Ta2VMn (P2/m), +2% biaxial strain in the (001) plane by vdW-DF-cx => mean atomic volume 15 Å³/atom
GaAlB2N4 (P3m1), -4.5% biaxial strain in the (0001) plane by DFT-PBEsol => mean atomic volume 8 Å³/atom
ReSTe (P-6m2, hexagonal) by PBE+D3(BJ) => mean density of states in a window of roughly ±0.2 eV centred on EF 0.792 states/eV per atom, spin polarization around the Fermi energy 9.74 %, maximum local spin moment 0.409 Bohr magnetons
A-type Y2O3 (P-3m1, trigonal) by PET-OMat-S (machine-learned potential) => mean atomic volume 14 Å³/atom; vs experimental value: Y2O3 (Ia-3): volume 14.87 Å³/atom (diffraction)
2H-WSe2 (P63/mmc, hexagonal) by GW (G0W0 from PBE) => calculated energy gap 1.4 eV; vs experimental value: band gap 1.2 eV (2H, bulk, indirect)
ScSbSe2Te, 2D slab by HSEsol (remark: doubtful) => IP 5.1 eV
BaS (F-43m, cubic) by DFT-r2SCAN => calculated energy gap 3.1 eV; vs experimental value: BaS (Fm-3m): optical gap 3.88 eV (at an unstated temperature)
WMoSe3Te (P3m1) by PBE+D3(BJ) => unit cell dimension a 3.334 angstrom, c 12.98 angstrom, mass density 8.567 g/cm³, mean nearest-neighbor separation 2.567 angstrom
In2SeS (Pm), -3% uniaxial strain along [100], other dimensions held by PBE+D3(BJ) => strain energy 5.663 meV atom⁻¹, axial stress under uniaxial loading (tensile positive) -2.179 GPa
HfSiO4 (Cmmm, orthorhombic) by DFT-PBEsol => mean atomic volume 10 Å³/atom; vs experimental value: HfSiO4 (I41/amd): volume 10.73 Å³/atom (diffraction)
BiInCo4 (P-6m2, hexagonal) by WC (remark: doubtful: it includes the strain energy of another functional's geometry) => formation energy 0.4 eV per atom
MnFe2Co4Ni5 (Pmmm) by DFT-PBEsol => longest Ni–neighbour distance in the first coordination sphere 2.471 angstrom
SiCO4 (P4/nbm) by DFT (LDA) => direction-averaged hole mass mh (harmonic mean) 1.690 m₀
Al2GaSb3 (P3m1, trigonal) by GW (G0W0 from PBE) => calculated smallest direct gap 1.128 eV
NbTiSi4 (F222, orthorhombic), uniaxially strained by -0.8% along [100] by DFT-r2SCAN => calculated energy gap 0.0 eV
ordered CsGe0.5Sn0.5Cl3 (P4/mmm, tetragonal) by PET-OMAD-S (machine-learned potential) => B0 27 GPa
TiSiC2 (R3m, rhombohedral), -2% biaxial strain parallel to (0001) by DFT-PBEsol (remark: without LO-TO splitting) => maximum zone-center phonon frequency (no LO-TO splitting) 770 1/cm
ordered Ge0.25Sn0.75O, 2D slab by PBE+D3 (remark: doubtful) => IP 4.9 eV
SnPbSe2 (P4/nmm) by DFT-PBEsol => lowest optical-branch frequency at the BZ center (negative for an imaginary mode) 29.70 1/cm
Nb2O5 (Pmmn), +2% uniaxial strain along [001] by DFT-PBEsol => unit cell dimension a 3.814 angstrom, b 12.83 angstrom, c 4.032 angstrom, mass density 4.476 g/cm³, mean nearest-neighbor separation 1.853 angstrom, smallest first-neighbour distance of niobium 1.774 angstrom; vs experimental value: unstrained Nb2O5 (phase not stated): density 4.548 g/cm³ (293 K)
ZrAl2SrO6 (R32, rhombohedral) by GW (G0W0 from PBE) => calculated energy gap 5.3 eV
BiSb3Se3Te3 (R3m, rhombohedral) by r²SCAN+D3(BJ) => unit cell dimension a 4.178 angstrom, c 60.13 angstrom, mass density 6.544 g/cm³, mean nearest-neighbor separation 2.958 angstrom, smallest first-neighbour distance of selenium 2.822 angstrom, longest Se–neighbour distance in the first coordination sphere 3.079 angstrom
orthorhombic tridymite (SiO2) (C2221, orthorhombic), +0.75% biaxial strain parallel to (001) by DFT-PBEsol => strain energy 0.144 meV atom⁻¹, mean in-plane stress (negative in compression) 0.472 GPa
AlCo2Ta (P4/mmm, tetragonal), without spin polarization by DFT-PBE (remark: doubtful: it includes the strain energy of another functional's geometry) => ΔE vs. the FM-initialized calculation 22.23 meV per Co atom
SnCu2Ag (R3m, rhombohedral), pressure: 4 GPa by DFT-r2SCAN => unit cell dimension a 4.412 angstrom, c 21.75 angstrom, mass density 9.609 g/cm³, mean nearest-neighbor separation 2.601 angstrom, smallest first-neighbour distance of copper 2.552 angstrom, longest Cu–neighbour distance in the first coordination sphere 3.211 angstrom
ordered Mg0.5Cd0.5Cl2, 2D slab by DFT-PBE => E_vac − E_CBM 3.8 eV
ScCsBr2Cl (P4/mmm, tetragonal), +2.25% (110) biaxial strain, out-of-plane dimension fixed by RPBE => mean density of states in a window of roughly ±0.2 eV centred on EF 0.861 states/eV per atom, strain energy 6.810 meV atom⁻¹, mean in-plane stress (negative in compression) 1.066 GPa
PdNi (R-3m), +1.5% biaxial strain in the (0001) plane by AM05 => mean density of states in a window of roughly ±0.2 eV centred on EF 1.597 states/eV per atom, average vF 2.898 10⁵ m/s, spin polarization around the Fermi energy -78.40 %, maximum local spin moment 0.849 Bohr magnetons
TaBiCs4F12 (P-3m1, trigonal) by DFT-PBEsol => formation energy -2.9 eV per atom
NbTiCrN3 (P-3m1, trigonal), P-3m1 ordering, 33% unlike pairs by PET-OMat-S (machine-learned potential) => mean atomic volume 10 Å³/atom
WTe2, 2D slab by optB86b-vdW => E_vac − E_CBM 3.7 eV
Li4PCl (R-3m) by DFT-PBE => calculated smallest direct gap 0.802 eV